Calculated properties

(20-1) TlCr3S5 surface (C2/m) by DFT (r2SCAN) (remark: may be polar) => surface energy γ 0.5 J/m^2
magnesium pyrovanadate (C2/m) by DFT (r2SCAN) => mean atomic volume 12 Å^3/atom; vs experiment: Mg2V2O7 (P-1): volume = 12.13 Å³/atom (diffraction)
NaCa2Cl5 (Cmcm) by diffusion Monte Carlo on cohesion (with LDA's fixed nodes) => E_coh (DMC) 3.99 eV per atom
MgCuAs (P4/nmm) by DFT (r2SCAN) => formation energy per atom -0.4 eV per atom
SrFe2O4 (P2_1/c) by r2SCAN+U => net spin moment 0.0 μB/atom
CaTh3N4 (Cmmm) by r2SCAN+rVV10 => net spin moment 0.0 μB/atom
BaAlGe5O2N7 (P1) by AFQMC on the volume (with the RPA's size correction) => bulk modulus K calculated with AFQMC 110.6 GPa, AFQMC equilibrium volume 13.93 Å^3/atom, relative AFQMC correction to the equilibrium volume -0.1 %
Rb2SnI6 (Fm-3m) by r2SCAN+rVV10 => formation energy per atom -1.0 eV per atom
Ce2Rh4Pt2B (P4/mmm) by DFT (r2SCAN) => formation energy per atom -0.9 eV per atom
scandium monotelluride (P6_3/mmc) by DFT (r2SCAN) => mean atomic volume 25 Å^3/atom; vs experiment: volume = 24.71 Å³/atom (293 K, diffraction)
Co4GeO8 (F-43m), non-spin-polarized by DFT (r2SCAN) => formation energy per atom -1.4 eV per atom
CsCa(NO2)3 (R3) by DFT (r2SCAN) => calculated density 3.06 g/cm³, energy above the lowest-energy combination of other phases 108 meV atom⁻¹, atomization energy per atom 4.21 eV per atom